ordered Hf0.5Ti0.5SSe (P2/m) by LDA -> density of states within about 0.4 eV of the Fermi level 0.231 states/eV per atom
Ca4AsSbO (I4mm), (100) face, film thickness 9.1 Å by PBE -> electron affinity 2.4 eV
R-phase FeBiO3 by r2SCAN -> lattice constant a 5.574 Å, lattice constant c 13.84 Å [measured: a = 5.58, c = 13.9 Å (rhombohedral R3c perovskite, 298 K, hexagonal axes)]
Ti (Fm-3m), (110) surface, 10.0 Å film by SCAN -> work function 3.4 eV [measured: Ti (P63/mmc): work function = 4.1 eV (approximate value, photoelectric threshold)]
2H-SnS2 (P-3m1), freestanding sheet, 4-layer-thick film by HSE03 -> electron affinity 5.1 eV [measured: SnS2 (P-3m1): electron affinity = 4.24 eV]
Th4O4SeS3 (I4mm) by PBEsol (remark: doubtful) -> static dielectric constant 25
2H-AlN, (10-10) face, film thickness 10.8 Å by r²SCAN+D3(BJ) (remark: doubtful: it includes the strain energy of another functional's geometry) -> surface energy 2.7 J/m2
Si2CGe (R3m), (11-20) face, film thickness 5.1 Å by PBE+D3(BJ) (remark: doubtful: it includes the strain energy of another functional's geometry) -> surface energy 1.0 J/m2
ordered Ga0.5Al0.5BN2 (P3m1) by PBE -> lowest optical phonon at the zone centre (negative if imaginary) 134.7 cm⁻¹, mean electronic relative permittivity 5.189, long-wavelength refractive index (mean over directions) 2.278, birefringence (extraordinary less ordinary index) 0.033
Ge5SnN8 (Pm), neutral Ge vacancy (site 1 of 5), 28-atom cell, from the pure elements by PBE -> formation energy 8.5 eV
WHfO5 (Pmma), neutral vacancy on the Hf sublattice, 28 atoms per supercell, pure elements as reference by PBEsol -> formation energy 16.0 eV
t-Se, neutral H in an interstitial position, 27-atom simulation cell by r²SCAN+D3(BJ) -> largest shift of a host atom 0.302 Å
Ni2Ir3RuSi3 (P3m1), Al on the Ir site (next to 3 Ni, 1 Ru and 6 Si), substitution level 1/12 by PET-OMAD-S (machine-learned potential) -> substitution energy 0.8 eV
FeCo (Cmmm), (100) face, film thickness 7.0 Å by PBEsol -> surface energy 2.9 J/m2
NiCoFe (I4mm) by MEAM (force field) -> elastic constant C44 84.82 GPa
SrTiO3 (P4mm) by PBEsol -> highest zone-centre vibration of the computed cell 831.4 cm⁻¹
Sc2O3 (R-3c), Y substituting for Sc, 1 in 16 by PBEsol -> lattice constant a 5.350 Å, lattice constant c 14.20 Å, mean distance from the doped site to its 6 nearest neighbours 2.240 Å, change in volume per atom 1.331 %
ZB InP, (110) face, film thickness 6.3 Å by PBE -> electron affinity 4.5 eV [measured: electron affinity = 4.4 eV ((110) face, derived from the photoelectric threshold)]
hcp Cu by PBEsol -> volume 11 Å³/atom [measured: Cu (Fm-3m): volume = 11.81 Å³/atom (diffraction)]
Sc3Ta3Cd2 (P-4m2), Zr substituting for Ta (next to 4 Cd, 4 Sc and 4 Ta), 1 in 12 by PBE -> lattice constant a 4.354 Å, lattice constant c 8.588 Å, mean distance from the doped site to its 12 nearest neighbours 3.047 Å, change in volume per atom 0.743 %
CuNiCo (I4mm), neutral Ni on the Co site, 27 atoms per supercell, pure elements as reference by PET-OMat-S (machine-learned potential) -> formation energy -0.1 eV
Ni4ZrAs2 (P42/mnm), (001) face, film thickness 9.3 Å by r2SCAN (remark: doubtful: it includes the strain energy of another functional's geometry) -> surface energy 1.8 J/m2
ordered Mg0.25Zn0.75S0.5Te0.5 (P3m1), (11-20) face, film thickness 8.3 Å by PBE -> surface energy 0.2 J/m2
cuprite Cu2O by PBE -> lattice constant a 4.300 Å [measured: a = 4.26 Å (cubic)]
Ni2CoS4 (Fddd), Al on the Co site, substitution level 1/4 by RPBE (remark: doubtful: it includes the strain energy of another functional's geometry) -> substitution energy -0.7 eV
Cd6TeSSe4 (Cm) by r2SCAN -> volume 29 Å³/atom
β-tin Si, neutral H in an interstitial position, 32-atom simulation cell by PBE+D3(BJ) -> density of states within about 0.4 eV of the Fermi level 0.369 states/eV per atom
AgBiMo2O8 (I-4) by PW91 -> theoretical widest gap near the Fermi level 1.997 eV, theoretical gap between filled and empty levels 1.997 eV
beta-HgS (F-43m), (110) surface, 10.4 Å film by HSE06 -> electron affinity 4.8 eV
Zn6S4SeTe (P3m1), Sb on the Te site, substitution level 1/4 by PBEsol (remark: doubtful: the moment doesn't fit the electron count, so bands are partly filled on this k-mesh) -> theoretical gap between filled and empty levels 0.000 eV
Nb2TaC3 (I4/mmm), (001) face, film thickness 13.4 Å by PBE -> density of states within about 0.2 eV of the Fermi level 0.305 states/eV per atom
GaAlNAs (P3m1), (11-20) surface, 7.1 Å film by LDA+SOC -> theoretical band gap 0.5 eV